Computed values

[HSE06 hybrid DFT] MgBi2O4 (space group C2/m): computed minimum direct band gap = 3.784 eV
[HSE06 hybrid DFT] Zn3V2O8 (space group Cmce): lattice parameter a = 6.102 Å, unit-cell parameter b = 11.55 Å, unit-cell parameter c = 8.256 Å; vs experiment: a = 6.088, b = 11.489, c = 8.28 Å (single crystal, single-crystal X-ray diffraction, on the paper's own axes)
[r2SCAN+SOC] (100) YPd3Au4 surface (space group Immm), film thickness 7.9 Å: DOS within ~0.2 eV of E_F = 0.376 states/eV per atom
[HSE12s] (110) BaCaCdPAs surface (space group Cmc21), film thickness 12.7 Å: VBM depth below vacuum = 3.19 eV